PBEsol run on Al5CuRu4 (P4/mmm) finished: reflectance R at λ = 589 nm = 45.45 %, index of refraction at 589 nm = 2.199, extinction coefficient κ (λ = 589 nm) = 2.427, index of refraction at 193 nm = 2.259, extinction coefficient κ (λ = 193 nm) = 1.598
r²SCAN run on rhombohedral perovskite CuLaO3, +1% [11-20] uniaxial strain finished: theoretical bandgap energy = 0.00 eV
PET-OMat-S (machine-learned potential) run on Ge6N6NiZn (Fm-3m) finished: min. optical phonon freq. at Γ (imag. as negative) = -74.39 1/cm
N12 run on Cd2Hg3S2Se3 (Cm), biaxially strained by -1.2% in the (100) plane finished: average volume per atom = 27.2 Å^3/atom
SCAN+rVV10 run on ClGa2IS2 (Pmm2) (remark: doubtful) finished: m_h* (harmonic average over directions) = 0.483 m0
PBEsol run on In4SbSe3 (I4/mmm), +0.5% biaxial strain in the (001) plane finished: theoretical bandgap energy = 0.00 eV
HSE06 run on B6PBi3Sb2 (P3m1), +1.6% uniaxial strain along [1-100] finished: average volume per atom = 18.1 Å^3/atom
SevenNet-0 (machine-learned potential) run on U3O8 (P-62m) finished: min. optical phonon freq. at Γ (imag. as negative) = 68.25 1/cm
PBEsol run on MoAs2 (Cmc21), -1% biaxial strain in the (001) plane finished: near-Fermi-level density of states (DOS, window half-width ≈ 0.2 eV) = 0.196 states/eV per atom, energy difference ΔE with respect to the unstrained lattice = 3.258 meV/atom, average in-plane stress (tensile positive) = -3.071 GPa
r²SCAN run on Al2NP (Cm) finished: m_e* = 0.30 m0
PET-MAD-S 1.6 (machine-learned potential) run on AsBHfTi (P63mc) finished: bulk elastic modulus = 148 GPa
SevenNet-0 (machine-learned potential) run on Al2FeMn (P4/mmm) finished: min. optical phonon freq. at Γ (imag. as negative) = 143.3 1/cm
r²SCAN run on PbSn2Te4Zn (Pmm2) finished: ΔE_f = -0.28 eV atom⁻¹
PBEsol run on LaNO2Zr (I212121) finished: relative energy E_rel (reference: Pmma structure) = -147.7 meV/atom
BLYP run on Ba2CoSe6Sr (Fm-3m) finished: magnetic moment per atom = 0.07 μB per atom
HSE06 run on Cu3Sb (Pm-3m) finished: average volume per atom = 14.7 Å^3/atom
optB88-vdW run on BrOY (P4/nmm), in the SbOBr lattice finished: m_e* = 0.70 m0
r²SCAN run on IrLaO6Sb (P312) finished: reflectance R at λ = 589 nm = 15.52 %, index of refraction at 589 nm = 2.293, extinction coefficient κ (λ = 589 nm) = 0.112, index of refraction at 193 nm = 2.398, extinction coefficient κ (λ = 193 nm) = 1.176
r²SCAN run on Co8Pt (I4/mmm) finished: magnetic moment per atom = 1.70 μB per atom
r²SCAN run on GeNi7 (P-6m2) (remark: doubtful) finished: min. optical phonon freq. at Γ (imag. as negative) = 113.3 1/cm
r²SCAN run on As4B3Ga3Sb2 (P3m1) finished: ΔE_f = 0.08 eV atom⁻¹
optPBE-vdW run on MnCoNi14 (Amm2) finished: near-Fermi-level density of states (DOS, window half-width ≈ 0.4 eV) = 1.481 states/eV per atom, spin polarization near the Fermi level = -50.66 %, maximum atom-resolved spin moment = 3.076 μ_B
MS0 run on Ag2Au2Sn (P3m1) finished: average volume per atom = 20.1 Å^3/atom
PBEsol run on Cl8K2Mg2Pd (C2/m) (remark: doubtful) finished: m_e* = 3.26 m0
r²SCAN+rVV10 run on CS2 (P42/mnm) finished: average volume per atom = 26.3 Å^3/atom
PET-MAD-S 1.6 (machine-learned potential) run on CdF6MgRb2 (Fm-3m) finished: arithmetic mean of the Voigt and Reuss shear moduli = 32.97 GPa, Hill Young's modulus E_H = 85.17 GPa, elastic stiffness constant C11 = 123.3 GPa, elastic stiffness constant C12 = 40.54 GPa, elastic stiffness constant C44 = 28.31 GPa, Voigt-Reuss-Hill Poisson ratio ν_VRH = 0.292
PET-MAD-S 1.6 (machine-learned potential) run on Cu3Pt4 (I4/mmm) finished: elastic stiffness constant C44 = 87.04 GPa, Voigt-Reuss-Hill Poisson ratio ν_VRH = 0.333, isotropic aggregate V_P = 4.222 km/s, polycrystalline transverse sound velocity = 2.111 km/s, Debye characteristic temperature from elastic data = 294.2 K
r²SCAN run on As3Ti5 (P63/mcm) finished: near-Fermi-level density of states (DOS, window half-width ≈ 0.4 eV) = 0.848 states/eV per atom
PET-OMat-S (machine-learned potential) run on CuPdRh6 (C2/m), biaxially strained by +1.5% in the (001) plane finished: energy difference ΔE with respect to the unstrained lattice = 6.777 meV/atom, average in-plane stress (tensile positive) = 5.094 GPa
PBEsol run on BaO12Sn4SrTi2 (I4mm), biaxially strained by +2% in the (001) plane finished: theoretical E_g (direct) = 1.528 eV
PET-OMAD-S (machine-learned potential) run on Cd4Se5Zn (I-4) finished: ΔE_f = -0.58 eV atom⁻¹
PET-MAD-S 1.6 (machine-learned potential) run on CsCl-type SnTe finished: average volume per atom = 29.3 Å^3/atom [measured: SnTe (Fm-3m): volume = 31.55 Å³/atom (diffraction)]